* CaMg2Sb2, slab cut parallel to the (0001) plane, t ≈ 8 Å, outermost Mg atoms replaced with Pb: GGA-PBE VBM depth below vacuum 3.2 eV
* α-tin monoxide (space group #129), 2D sheet, 1L: GGA-PBEsol VBM depth below vacuum 5.5 eV [experimental value: SnO (P4/nmm): ionisation energy 4.65 eV (film, p-type, measured in air, photoelectron spectroscopy in air)]
* HgGeSb2 (space group R3m): LDA volume 31 A^3/atom
* Al4PAs3 (space group Pmm2), Ge substituting for P, under -2.4% of biaxial strain in the (001) plane, 1 in 4: r²SCAN (remark: doubtful: it includes the strain energy of another functional's geometry) energy of substitution 2.5 eV
* EuRu4P12 (space group #204), point defect Rh_Ru, substituted fraction x = 1/8: LDA length of lattice vector a 7.972 Å, doped-site bond distance d_avg, averaged over the 6 nearest neighbours 2.343 Å, ΔV/V (per-atom volumes) 0.058 %
* Ti4Cu2O (space group #216), point defect Li_Cu (6-fold site), substituted fraction x = 1/8: GGA-PBEsol energy of substitution 0.8 eV
* Ge4Te3S (space group #221): GGA-PBE bulk modulus K 51 GPa
* Cd3F2Br2Cl2 (space group #69): PBE+D3 formation energy per atom -1.3 eV atom⁻¹
* Hf3S5Te (space group #8), 2D sheet, 1L: PBE+D3(BJ) formation energy per atom -1.4 eV atom⁻¹
* Ba4SrCdO6 (space group #47): GGA-PBEsol volume 19 A^3/atom
* tin disulfide (space group #227), (001)-oriented surface, film 10.6 angstroms in thickness: PW91 calculated band gap 0.9 eV [experimental value: bulk SnS2 (CdI2 type, P-3m1): band gap 2.22 eV (single crystal, 300 K, indirect, allowed transitions, optical absorption)]
* GeSb2Se2Te2 (space group R3m), neutral Se vacancy (next to 3 Ge and 3 Sb), 28-atom cell, from the pure elements: rev-vdW-DF2 formation enthalpy 1.9 eV
* AlPS2Se2 (space group #81), neutral point defect P_i, 24-atom supercell, referenced to the pure elements: PBE+D3 (remark: doubtful: it includes the strain energy of another functional's geometry) formation enthalpy 1.2 eV
* NiRu (space group P4/mmm): SevenNet-l3i5 (machine-learned potential) volume 12 A^3/atom
* CoCuAl2 (space group P4/mmm), Si substituting for Al, 1 in 16: r²SCAN (remark: doubtful: the cells may be in different spin or electronic states, so their differences needn't come from the stated change) near-Fermi-level density of states (DOS, window half-width ≈ 0.4 eV) 0.258 states/eV per atom, DOS spin polarization near EF 1.31 %, total spin moment ms of the cell 4.816 μB, largest atomic spin magnetic moment 0.781 μB
* Ca12SiGe3O4 (space group Pmm2): GGA-PBEsol average distance d_avg from Ge to the 12 nearest atoms 3.312 Å
* tetradymite-type Sb2SeTe2 (space group #166), 2D sheet, 3 ML: PBE+D3(BJ) E_vac − E_CBM 4.4 eV
* WMoSi4 (space group #123), neutral point defect Si_Mo, calculated in a cell of 24 atoms: GGA-PBE average outward movement of the atoms coordinating the defect site 0.027 Å, maximum atomic displacement in the host lattice 0.036 Å
* GaAlAsSb (space group #160), point defect Te_As, substituted fraction x = 1/7: WC (remark: doubtful: it includes the strain energy of another functional's geometry) energy of substitution 0.9 eV
* L10 CoNi (space group #123): SevenNet-0 (machine-learned potential) formation energy per atom 0.0 eV atom⁻¹
* ScInAlN3 (space group P3m1), neutral In-on-Al antisite, 24-atom cell, from the pure elements: LDA formation enthalpy 3.3 eV
* HfSiC2 (space group #1), point defect N_C (site 6 of 8), substituted fraction x = 1/16: optB88-vdW calculated maximum gap around the Fermi energy 0.718 eV, calculated energy gap between occupied and unoccupied states 0.000 eV
* MnBi2Te4 (space group R-3m): GGA-PBEsol calculated band gap 0.3 eV [experimental value: band gap 0.17 eV (single crystal, 30 K, infrared interband onset)]
* magnesium telluride (space group #216), (110)-oriented surface, film 16.1 angstroms in thickness: PBE+D3 (remark: doubtful: it includes the strain energy of another functional's geometry) E_surf 0.5 J/m^2